Simulation summary

Within DFT (PBE), NaCuH2S2 (C2) is found to have an atomic volume of 21 Å³ per atom.

In experiments on PbSe (Fm-3m), the smallest direct gap is 0.29 eV (rocksalt, 300 K). Within HSE06 hybrid DFT, rock-salt PbSe is found to have a calculated smallest direct gap of 0.733 eV.

Within DFT (PBEsol), Hf3SiO8 (P-4m2) is found to have a frequency of the lowest Γ-point optical mode (negative values denote imaginary frequencies) of -241.2 cm^-1, an average high-frequency dielectric constant of 5.183 and a long-wavelength refractive index n∞ averaged over polarisation directions of 2.276.

Within DFT (PBEsol), 211 MAX phase Nb2AlC (in the Nb2GaC lattice) is found to have an average nearest-neighbor distance of 2.328 Å and an avg. NN distance at the Al site (12 neighbors) of 2.965 Å.

Within r2SCAN meta-GGA, RuCuAl4 (P4/mmm) is found to have an a of 4.273 Å, a c of 5.404 Å, a density of 4.586 g/cm³, an average nearest-neighbor distance of 2.520 Å, a min. Al–1NN distance of 2.516 Å and a maximum distance from Al to its first-shell neighbors of 3.022 Å.

AgIn (P4/mmm) ((100)-plane biaxial strain: -0.5%) was studied in DFT (PBEsol), where its calculated energy gap equals 0.0 eV.

In experiments on Sr3Hg2 (P4/mbm), a = 8.883, c = 4.553 Å (U3Si2 type). Sr3Hg2 (P4/mbm) was studied in DFT (PBE), where its a equals 9.113 Å, its c equals 4.492 Å, its density equals 5.912 g/cm³ and its average nearest-neighbor distance equals 3.465 Å.

Within DFT-LDA, cubic BaTiO3 (Pm-3m) (+3.6% shear strain between [110] and [001]) is found to have an average nearest-neighbor distance of 2.130 Å, a min. O–1NN distance of 1.973 Å and a maximum distance from O to its first-shell neighbors of 1.973 Å.

Within DFT (PBE), Mg3CdN (Pm-3m) is found to have a formation energy from the elements of -0.3 eV/atom.

Within PBE+D3(BJ), Mo3WSe8 (Imm2) (+2.4% biaxial strain in the (010) plane) is found to have a hole eff. mass (directional harmonic avg.) of 0.779 m_e, a strain energy of 14.76 meV per atom and a direction-averaged in-plane stress σip (positive for tension) of 4.921 GPa.

Ta2O5 (Pmm2) (+3.6% biaxial strain in the (001) plane) was studied in PET-OMat-S+D3(BJ) (machine-learned potential), where its strain energy equals 39.31 meV per atom and its direction-averaged in-plane stress σip (positive for tension) equals 13.65 GPa.

Within DFT-LDA, Ag2CuSn (P3m1) (external pressure of 5 GPa) is found to have an average DOS within approximately ±0.2 eV of the Fermi level of 0.304 states/eV per atom and a mean Fermi speed of 9.676 10⁵ m/s.

In experiments on GaP (phase not stated), the hole mass is 0.6 m_e (4 K). Within GLLB-SC, hexagonal GaP is found to have a hole eff. mass (directional harmonic avg.) of 0.283 m_e.

Within DFT (PBE), cubic BaSnO3 (Pm-3m) (-1.5% uniaxial strain along [001], other dimensions held) (remark: doubtful) is found to have a hole eff. mass (directional harmonic avg.) of 1.006 m_e.

SnSi7 (P21/m) (+1.6% uniaxial strain along [001]) was studied in DFT-LDA, where its atomic volume equals 21 Å³ per atom.

In the lab, unstrained MnTe (P63/mmc) shows a band gap of 1.3 eV (approximate). α-MnTe (uniaxial [1-100] strain of -1%) was studied in DFT (PBE), where its calculated energy gap equals 0.0 eV.

RhCu3 (Cmme) (at 4 GPa) was studied in DFT (PBEsol), where its average DOS within approximately ±0.2 eV of the Fermi level equals 0.705 states/eV per atom.

ordered Mg0.5Zn0.5O (Pmc21) was studied in DFT (PBEsol), where its atomic volume equals 12 Å³ per atom.

Y2Sc2AlInN6 (P2/m) ((001)-plane biaxial strain: -1.5%) was studied in r2SCAN meta-GGA, where its electron effective mass m* equals 0.40 m_e.

tetragonal Nb4N3 (biaxially strained by +1.5% in the (110) plane, cell otherwise fixed) was studied in PET-OMat-S (machine-learned potential), where its strain energy equals 9.968 meV per atom and its direction-averaged in-plane stress σip (positive for tension) equals 8.294 GPa.

Si2CGe (R3m) was studied in PET-MAD-S 1.6 (machine-learned potential), where its atomic volume equals 15 Å³ per atom.

A 2D form of ordered MoS1.5Se0.5 (in-plane εxx = εyy = +0.5%) was studied in HSE06 hybrid DFT (remark: doubtful), where its electron affinity (EA) equals 4.3 eV.

Within DFT-LDA, MnCdTe2 (R3m) (on the lattice of MnHgTe2) is found to have a magnetization M of 1.2 Bohr magnetons per atom.

AgScO2 (R-3m) (in the AgInO2 lattice) was studied in DFT (PBE) (remark: without LO-TO splitting), where its highest Γ-point phonon frequency equals 543 cm^-1.

Within DFT (PBEsol), RhCo (P3m1) (P3m1 order with 38% unlike pairs) is found to have a density of 11.00 g/cm³, an average nearest-neighbor distance of 2.515 Å, an a of 2.610 Å and a c of 16.57 Å.

Within HSE06@PBE, Cd4SSeTe2 (Pm) is found to have a calculated smallest direct gap of 0.770 eV.

Within PET-MAD-S 1.6 (machine-learned potential), CsTlF2 (P4/mmm) (remark: without LO-TO splitting) is found to have a highest Γ-point phonon frequency of 201 cm^-1.

Within r²SCAN+rVV10, YGaAlN3 (Imm2) is found to have a calculated energy gap of 1.8 eV.

Experimentally, unstrained AlN (P63mc) has a volume of 10.43 Å³/atom (diffraction). Within MEAM (force field), wurtzite AlN (P63mc) (+0.8% biaxial strain in the (10-10) plane) is found to have an atomic volume of 11 Å³ per atom.

In the lab, Al4C3 (R-3m) shows a volume of 11.42 Å³/atom (diffraction). Within DFT (PBEsol), rhombohedral Al4C3 is found to have an atomic volume of 11 Å³ per atom.

Within r2SCAN meta-GGA, In2Ga2AlP5 (C222) is found to have a formation energy from the elements of -0.5 eV/atom.

Experimentally, CdO (Fm-3m) has a formation enthalpy of -258.2 kJ/mol (monteponite). CdO (Fm-3m) was studied in vdW-DF-C09, where its formation energy from the elements equals -1.4 eV/atom.